{"formula": "cesium triiodide(001)", "sg": "Pnma, #62", "case": "slab thickness = 10.1 Å", "xc": "PET-OMAD-S (machine-learned potential)", "surface energy [J/m2]": 0.08}
{"formula": "ordered KTa0.5Nb0.5O3", "sg": "Pm, #6", "case": "P_O center (site 5 of 6), 8.33% P substitution", "xc": "DFT-PBEsol", "lattice constant a [Å]": 4.462, "lattice constant b [Å]": 3.952, "lattice constant c [Å]": 7.919, "mean distance from the doped site to its 2 nearest neighbours [Å]": 2.447, "change in volume per atom [%]": 9.585}
{"formula": "indium nitride(10-10)", "case": "slab thickness = 6.1 Å", "xc": "r²SCAN+rVV10", "ionization potential [eV]": 5.31}
{"formula": "quartz-type gallium phosphate", "xc": "hybrid DFT (HSE06)", "calculated band gap [eV]": 6.70, "experiment": "band gap 7.1 eV"}
{"formula": "TaVO5(010)", "sg": "P2_1/m, #11", "case": "slab thickness = 9.3 Å", "xc": "hybrid DFT (HSE06)", "calculated band gap [eV]": 2.58}
{"formula": "akimotoite (magnesium metasilicate)", "case": "(0001) facet, slab thickness = 9.2 Å", "xc": "DFT (r2SCAN)", "ionization potential [eV]": 5.41}
{"formula": "FeRu3", "sg": "Pm-3m", "xc": "DFT-PBEsol", "formation energy [eV/atom]": 0.13}
{"formula": "ordered Cd0.5Zn0.5Se0.5Te0.5(11-20)", "sg": "P3m1, #156", "case": "slab thickness = 8.5 Å", "xc": "LAK", "ionization potential [eV]": 5.65}